Calculations on wurtzite BP (P63mc) with WC yield a theoretical lowest direct band-gap energy E_dir of 2.720 eV. Experiment gives BP (F-43m) a smallest direct gap of 4.25 eV (film, photo- and electroreflectance).